formula  symmetry  system  method  remark  result  experiment
HfTcB2  Pnma  -  r2SCAN meta-GGA  -  energy of formation -0.8 eV per atom  -
Ti2S  Pnnm  -  r2SCAN meta-GGA  -  volume 15 Å³ per atom  volume 14.72 Å³/atom (diffraction)
multilayer Ti3C2 MXene  -  -  r2SCAN meta-GGA  -  energy of formation -0.8 eV per atom  -
TiNiP2  Pnma  -  r2SCAN meta-GGA  -  volume 13 Å³ per atom  -
KSrNb2O6(102) slab  P4/mmm  -  r2SCAN meta-GGA  -  surface energy 1.3 J/m²  -
Nb5Se2  I4/mmm  -  rev-vdW-DF2  -  energy of formation -0.4 eV per atom  -
AgUF6  P42/m  -  r2SCAN+U  -  largest atomic moment 0.89 μB; magnetisation 0.00 T; lead of parallel spins over the best other order -2 meV per magnetic atom  -
NiSn(BO3)2  R-3  -  Boltzmann equation in r2SCAN+U  -  share of the lattice thermal conductivity that is tunnelling between modes at 300 K by the Boltzmann equation in r2SCAN+U 1.26 %; mean width of the phonons, as a share of their frequency, at 300 K by the Boltzmann equation in r2SCAN+U 0.86 %  -
Tm2Ru  I4/mcm  -  r2SCAN meta-GGA  -  phonon-limited resistivity at 300 K along the best direction in r2SCAN, with any correction for spin-orbit coupling 26.58 μΩ cm  -
SmAgIn2  I4/mmm  -  r2SCAN with the coupling to phonons  -  Sommerfeld coefficient γ in r2SCAN, with any correction for spin-orbit coupling 3.97 mJ/(mol K²)  -
FeAl3(110) slab  P42/mnm  ISPIN = 1  r2SCAN meta-GGA  may be polar  surface energy 2.0 J/m²  -
Mg2HgCdSe4  I-42m  -  r2SCAN+rVV10 with independent particles and HSE06's gap  -  spread of the onset of absorption between polarisations 0.15 eV; electronic permittivity by independent particles 5.73; limiting solar efficiency of a film 500 nm thick 21.6 %; absorption coefficient at 589 nm 2.01 per μm  -